Calculations on Y$_3$RuSb$_4$ (#166) with r2SCAN+rVV10 yield a density of 6.65 g/cm³, an energy above competing phases of 94 meV/atom, a cohesive energy of 4.88 eV/atom and a states at Fermi level of 0.42 per eV per atom.
Calculations on Fe$_4$Ge$_3$ (#63) with r²SCAN yield a density of 7.45 g/cm³, an energy above competing phases of 93 meV/atom, a cohesive energy of 4.29 eV/atom and a states at Fermi level of 0.49 per eV per atom.
Calculations on Ni2Pd16B3 (C2/m) with r²SCAN yield a bulk modulus of 172 GPa.
Calculations on spinel CuIn$_5$S$_8$(100) surface with r2SCAN+rVV10 yield a surface energy of 0.48 J/m².
Calculations on SrCaPd2O5 (P-1) with r²SCAN yield a net magnetic moment of 0.00 μB per atom.
Calculations on Mn$_2$Co$_4$SiAs(001) surface (#11) with r²SCAN yield a work function of 3.81 eV.
Calculations on Ti$_3$V$_2$N$_5$ (#194) with r²SCAN yield a calculated band gap of 0.00 eV.
Calculations on ZnSiO3 (R3c) with HSE06 yield a calculated least direct gap of 5.83 eV.
Calculations on SrO (#194) with r²SCAN yield a formation energy of -2.88 eV per atom. When SrO (NaCl type, Fm-3m) is measured, the formation enthalpy is -592 kJ/mol (298 K).
Calculations on Bi$_4$Te$_5$ (#164) with HSE06+D3 yield a calculated least direct gap of 0.08 eV and a density of 8.38 g/cm³.
With r2SCAN+rVV10, we obtain for Pt$_2$SnVSe$_6$ (#11) a volume of 22.2 Å³ per atom.
Calculations on 3C-SiC (#216) with r²SCAN yield a density of 3.22 g/cm³, an energy above competing phases of -299 meV/atom and a cohesive energy of 6.44 eV/atom. As measured, it has a density of 3.17 g/cm³ (β, fcc) and a cohesive energy of 6.48 eV per atom (with the zero-point energy taken out).
With r²SCAN, we obtain for In$_2$SnTe (#51) a formation energy of -0.20 eV per atom.
With r²SCAN, we obtain for chalcopyrite AgGaS$_2$(110) surface an ionization potential of 6.25 eV.
With r2SCAN+rVV10, we obtain for HgReCl$_6$ (#146) a gain of a spin spiral over the lowest collinear order of 4.1 meV per magnetic atom, a twist of the spin spiral of 189 ° per nm, a period of the spin spiral of 19 Å and an angle from collinear of the spiral's nearest spins that turn of 62 °.
Calculations on Bi2CoO5 (Pmc21) with r2SCAN+U+rVV10 yield a formation energy of -1.19 eV per atom.